Calculated properties

Nb5MoC3N3 [No. 156] by DFT (r2SCAN) -> density of electronic states g(E) within roughly 0.4 eV on either side of the Fermi level 0.367 states/eV per atom
kesterite CZGS [No. 82], beryllium at the copper position (site 1 of 2), 1 in 8 by hybrid DFT (HSE06) -> calculated max. energy gap near EF 1.686 eV, calculated energy gap between occupied and unoccupied states 0.000 eV [experiment: undoped Cu2ZnGeS4 (I-4): band gap 2.07 eV (300 K, optical transmission)]
AlB3N2P2 [No. 8], two-dimensional (2D) nanosheet, 1 layer by HSE12 (remark: doubtful) -> electron affinity (EA) 3.17 eV
1T-niobium(IV) selenide, yttrium at the niobium position, 1 in 9 by OFR2 (remark: doubtful: it includes the strain energy of another functional's geometry) -> energy of substitution -1.38 eV
Si5GeC2Sn2 [Cm] by MACE-MPA-0 (machine-learned potential) -> compression modulus 86 GPa
NiO2F(110) slab [No. 20], 11.9 Å film by DFT-PBEsol -> density of electronic states g(E) within roughly 0.2 eV on either side of the Fermi level 0.463 states/eV per atom, spin polarization P close to the Fermi level 12.13 %, largest single-site spin moment (m_max) 0.827 Bohr magnetons
In4Ga2Se5S [No. 156], neutral gallium-on-indium antisite (site 1 of 4), 36-atom cell by HSE06+D3(BJ) -> calculated max. energy gap near EF 1.252 eV, calculated energy gap between occupied and unoccupied states 1.252 eV
Co2In3AgCu4 [No. 38] by hybrid DFT (HSE06) -> calculated energy gap 0.00 eV